Crystal; Space group; Case; Theory; Remark; Result; lab value
BeZn3SeTe2S; Pmm2, No. 25; -; DFT (PBEsol); -; "hole mass (harmonic mean over directions) 0.251 m_e; shear modulus (Hill average) 30.96 GPa; Young's modulus (Hill average) 79.60 GPa; highest zone-centre vibration of the computed cell 483.4 cm⁻¹; energy of mixing from BeZn3SeTe3 and BeZn3SeS3 in the Pmm2 structure 33.22 meV/atom; Poisson's ratio (Hill average) 0.285"; -
AgCd2InS4; I-42m; -; SevenNet-l3i5+D3(BJ) (machine-learned potential); -; "elastic constant C44 19.59 GPa; Poisson's ratio (Hill average) 0.395; longitudinal speed of sound in a polycrystal 4.004 km/s; transverse speed of sound in a polycrystal 1.671 km/s; elastic Debye temperature 193.1 K"; -
Ru2Ni3Ag; P4/mmm, No. 123; -; hybrid DFT (HSE06); without LO-TO splitting; top optical phonon 257 cm⁻¹; -
Sc3AlC; P63/mmc; on the lattice of Sc3AlO; hybrid DFT (HSE06); -; calculated band gap 0.0 eV; -
Sr2ZrNbO6; Pm; on the lattice of Sr2ZrTiO6; DFT (PBEsol); -; density of states within about 0.2 eV of the Fermi level 0.359 states/eV per atom; -
K3In2Cl5; I4/mmm; -; TPSS; doubtful: it includes the strain energy of another functional's geometry; energy of formation -1.5 eV per atom; -
BaSrZnO2Br2; Cm, No. 8; -; optB86b-vdW; -; calculated band gap 3.7 eV; -
TiCo2Ga; Fm-3m, No. 225; -; SevenNet-l3i5 (machine-learned potential); -; lowest optical phonon at the zone centre (negative if imaginary) 134.6 cm⁻¹; -
Hf3SSe4Te; P3m1, No. 156; +0.5% uniaxial strain along [11-20]; vdW-DF2; -; density of states within about 0.2 eV of the Fermi level 0.181 states/eV per atom; -
RbScZnBr6; P312, No. 149; -; hybrid DFT (HSE06); -; calculated band gap 4.2 eV; -
Hf3S2SeTe3; R3; -3% biaxial strain in the (0001) plane; rVV10; without LO-TO splitting; top optical phonon 284 cm⁻¹; -
Mg3Ca; Pm-3m, No. 221; -; WC; -; lowest optical phonon at the zone centre (negative if imaginary) 153.5 cm⁻¹; -
PtO2; P63mc, No. 186; -2% biaxial strain in the (0001) plane; B3LYP; -; calculated band gap 3.5 eV; PtO2 (P-3m1): band gap 1.8 eV (nanostructure, quoted from Jin et al.)
GaBr2I; P-1, No. 2; -; r2SCAN+rVV10; -; volume 35 Å³ per atom; -
In2PbCl2Br2; C2/m; -; M08-HX; -; calculated band gap 4.2 eV; -
Y2ZrP3; I4/mmm, No. 139; +1% biaxial strain in the (001) plane, other dimensions held; DFT (r2SCAN); -; "density of states within about 0.2 eV of the Fermi level 0.259 states/eV per atom; energy relative to the unstrained cell 3.637 meV/atom; mean in-plane stress, positive in tension 2.668 GPa"; -
MoAl; Fd-3m, No. 227; -; DFT (r2SCAN); doubtful; mean Fermi velocity 5.352 10⁵ m/s; -
Ti3S2Se4; P3m1; +0.5% biaxial strain in the (0001) plane; optB88-vdW; -; volume 22 Å³ per atom; -
B2 RhAl; Pm-3m; -1% uniaxial strain along [110]; DFT (PBEsol); -; volume 13 Å³ per atom; -
HgSb2Se2Cl2; C2/m, No. 12; +0.8% biaxial strain in the (001) plane; DFT (PBEsol); doubtful; "mean electronic relative permittivity 11.31; long-wavelength refractive index (mean over directions) 3.363"; -
BaSr2CaPd; P4/mmm, No. 123; -; hybrid DFT (HSE06); -; density of states within about 0.2 eV of the Fermi level 0.731 states/eV per atom; -
L12 TaRh3; Pm-3m; -; PET-OMat-S (machine-learned potential); -; lowest optical phonon at the zone centre (negative if imaginary) 124.4 cm⁻¹; -
Ti3Cu; Immm, No. 71; -; hybrid DFT (HSE06); doubtful: it relaxed to a cell whose proportions differ from the given one's by over 8%; volume 16 Å³ per atom; Ti3Cu (P4/mmm): volume 15.53 Å³/atom (diffraction)
CdGeSe2; P4/mmm; -; DFT (r2SCAN); -; lowest optical phonon at the zone centre (negative if imaginary) -123.7 cm⁻¹; -
KIF2; P63/mmc, No. 194; -1.5% biaxial strain in the (10-10) plane; hybrid DFT (HSE06); -; volume 26 Å³ per atom; -
Zn3BN3; P4/mmm, No. 123; -; DFT (PBEsol); -; calculated band gap 0.0 eV; -
Cd4Hg2S3TeSe2; Cm, No. 8; -3.6% biaxial strain in the (001) plane, other dimensions held; DFT (r2SCAN); -; calculated smallest direct gap 0.246 eV; -
WOCl4; I4, No. 79; -; HSE12+SOC; -; calculated band gap 3.2 eV; -
Rb2BeO2; Ibam, No. 72; -; hybrid DFT (HSE06); -; "transverse speed of sound in a polycrystal 1.757 km/s; elastic Debye temperature 224.0 K"; -
Sr2TiAlO6; Fm-3m, No. 225; -; DFT (PBEsol); -; "Poisson's ratio (Hill average) 0.249; longitudinal speed of sound in a polycrystal 7.865 km/s; transverse speed of sound in a polycrystal 4.550 km/s; elastic Debye temperature 669.0 K"; -
ScBiS; P4/nmm, No. 129; -; hybrid DFT (HSE06); doubtful; lowest optical phonon at the zone centre (negative if imaginary) -115.3 cm⁻¹; -
InAlTe3; C2/m, No. 12; -; MACE-MPA-0+D3(BJ) (machine-learned potential); -; lowest optical phonon at the zone centre (negative if imaginary) 32.73 cm⁻¹; -